With LDA, we obtain for rhombohedral Mg1 O6 Si2 Zn1 in R3 (remark: doubtful: it includes the strain energy of another functional's geometry) a formation energy from the elements of -2.86 eV/atom. With PET-OMat-S (machine-learned potential), we obtain for orthorhombic Co4 Fe8 Ni3 Pd1 in Pmm2 (remark: doubtful: the cell and its end members may not have kept one structure) an E_mix (ref. Fe2CoNi and Fe2CoPd, both Pmma) of 16.06 meV/atom. With mBJ, we obtain for rhombohedral K1 Li1 O6 Ta2 in R3 a conduction-band effective mass of 0.80 m0. Calculations on molybdic anhydride-II in P21/m with rev-vdW-DF2 yield a unit-cell edge length a of 3.902 Å, a cell parameter along the b axis of 3.703 Å, a c-axis lattice parameter of 7.256 Å, a mass density of 4.686 g cm⁻³, an average distance from each atom to its closest neighbor of 1.770 Å and a cell angle beta (conventional cell) of 103.4 deg. Experiment gives it a = 3.954, b = 3.687, c = 7.095 Å (on the paper's own axes). Experiment gives MoO3 (Pnma) a density of 4.696 g/cm³ (299 K). Calculations on monoclinic S4 Sn1 Ti1 in P2/m with PBEsol yield a density of states within about 0.2 eV of the Fermi energy of 0.173 states/eV per atom. Calculations on a (100)-oriented surface of tetragonal Al2 As2 Ga1 Sb1 in I-4m2 (4.2 Å thick layer) with RPBE yield an IP of 4.82 eV. Calculations on rhombohedral MgSnN2 (magnesium tin nitride) in R3m with HSE06 yield a calculated band-gap energy of 0.85 eV. Experimentally, MgSnN2 (alloy, Fm-3m) has a band gap of 2.3 eV. Calculations on a (001)-oriented surface of scheelite-type lead tungsten oxide in I41/a (9.2 Å thick layer) with PBEsol yield an IP of 7.27 eV. With PBEsol, we obtain for a (100)-oriented surface of orthorhombic Bi2 Ga3 P1 in Imm2 (6.4 Å thick layer) (remark: doubtful) a density of states within about 0.2 eV of the Fermi energy of 0.124 states/eV per atom. With MACE-MPA-0 (machine-learned potential), we obtain for a neutral magnesium-site vacancy (V_Mg) (site 3 of 4) in tetragonal La1 Mg7 in P4/mmm (+2% biaxial (001) strain, 64-atom supercell, La-rich conditions) a formation energy E_f of 0.14 eV. Calculations on laitakarite (Bi4Se3) with rev-vdW-DF2 yield a calculated HOMO-LUMO gap of 0.000 eV. Calculations on neutral tellurium on the scandium site (Te_Sc) in a sheet of Ge1 Sb1 Sc1 Te4 (28-atom supercell, referenced to the pure elements) with MACE-MPA-0 (machine-learned potential) yield a formation energy E_f of 2.46 eV. With revPBE, we obtain for aluminum on the zinc site (Al_Zn) in rhombohedral Cd1 Se1 Te1 Zn1 in R3m (Al doping level: 25%) a calculated HOMO-LUMO gap of 0.000 eV. With PBEsol, we obtain for carbon on the nitrogen site (C_N) in rhombohedral Ca2N (calcium subnitride) in R-3m (C doping level: 14.3%) a unit-cell edge length a of 3.595 Å, a c-axis lattice parameter of 19.19 Å, a ⟨d⟩ from the doped site to its 6 NNs of 2.455 Å and a relative change in volume per atom of 2.895 %. With PBEsol, we obtain for the (11-20) surface of MgCdSSe in R3m (8.3 Å film) an IP of 6.17 eV. With PBEsol, we obtain for a (010)-oriented surface of monoclinic C2 Ca1 Mg1 N4 in C2/m (5.2 Å thick layer) an average distance from each atom to its closest neighbor of 1.474 Å, a film thickness t from the outermost nuclear positions of 3.524 Å and a shortest interatomic distance of 1.226 Å. Calculations on Mg2Zn2Si4P5N3 in P1 with r2SCAN (remark: doubtful: it includes the strain energy of another functional's geometry) yield an E_mix (ref. MgZnSi2N4 and MgZnSi2P4, both P21) of 119.9 meV/atom. Calculations on a two-dimensional structure of Pt1 S2 Sn1 Te2 with LAK yield a vacuum work function of 4.38 eV. With MACE-MPA-0 (machine-learned potential), we obtain for rhombohedral ordered Sc0.75Al0.25N in R-3m a formation energy from the elements of -1.74 eV/atom. Calculations on a neutral Sn vacancy in Sn2GeSiO8 in Cmmm (24-atom cell, from the pure elements) with SevenNet-l3i5 (machine-learned potential) yield a formation energy E_f of 9.57 eV. With PBE, we obtain for a (11-20)-oriented surface of rhombohedral Ge1 Se1 Sn1 Te1 in R3m (10.6 Å thick layer) an IP of 4.66 eV. Calculations on the (11-20) surface of NiAgIn in P3m1 (8.9 Å film) with MACE-MPA-0 (machine-learned potential) yield a γ_surf of 0.76 J/m^2. With PBE, we obtain for hexagonal Co1 Rh1 in P-6m2 a lowest optical phonon frequency at Γ (imaginary shown as negative) of 150.3 cm^-1. With PBEsol, we obtain for a neutral H interstitial in YIn2AlO6 in R3 (40-atom cell, from the pure elements) a formation energy E_f of 1.55 eV.